Calculated properties

Task: estimate the PBEsol result for Sr2BiTaO6 (Pmm2, no. 25) (4 GPa).
Answer: volume per atom 15.7 Å^3/atom

Task: estimate the r2SCAN result for PtNi2 (P21/m, no. 11) (spin-unpolarized).
Answer: density of states within about 0.2 eV of the Fermi energy 2.244 states/eV per atom and relative energy E_rel (FM-initialized state taken as zero) 151.7 meV per Ni atom

Q: What does vdW-DF-cx give for HfZrO4 (Pmmn) (-2% biaxial strain in the (001) plane)?
A: The CBM effective mass is 0.98 m_e.

Experiment gives MgAg (Pm-3m) a formation enthalpy of -36.9 kJ/mol (at 273 K, by solution calorimetry).
Task: estimate the SevenNet-l3i5 (machine-learned potential) result for B2 MgAg (Pm-3m, no. 221).
Answer: heat of formation -0.24 eV/atom

Experiment gives LaTaO4 (Cmc21) a volume of 13.72 Å³/atom (diffraction).
Task: estimate the MACE-MPA-0 (machine-learned potential) result for LaTaO4 (Cmc21).
Answer: volume per atom 14.1 Å^3/atom

Task: estimate the HSE06@PBE result for AuGaGeSe4 (I-4) (+4.5% shear strain between [001] and [100]).
Answer: theoretical direct band gap 1.188 eV

Q: What does LDA give for CaZrO2I2 (P4mm, no. 99) (1 GPa)?
A: The volume per atom is 20.7 Å^3/atom.

Q: What does SevenNet-0 (machine-learned potential) give for Ca2TiNbO6 (P4/mmm, no. 123)?
A: The wavenumber of the lowest-lying optical phonon at the Brillouin zone centre (negative if imaginary) is -96.70 cm⁻¹.

Task: estimate the r2SCAN result for BaSr2Sn3O9 (P4/mmm, no. 123).
Answer: CBM effective mass 0.22 m_e

Q: What does PBE0 give for ScCuOSe (Pmm2, no. 25) (remark: doubtful: the step to a band edge, which was taken from another method's bands, may not hold here)?
A: The theoretical direct band gap is 1.898 eV.

Task: estimate the EAM (force field) result for L12 PdNi3 (Pm-3m, no. 221).
Answer: aggregate compressional wave velocity VP 4.965 km s⁻¹, S-wave velocity of the polycrystalline material 2.533 km s⁻¹ and ΘD (elastic) 368.9 K

Task: estimate the LAK result for NaIO2Br2 (Cmcm, no. 63) (remark: doubtful).
Answer: CBM effective mass 0.56 m_e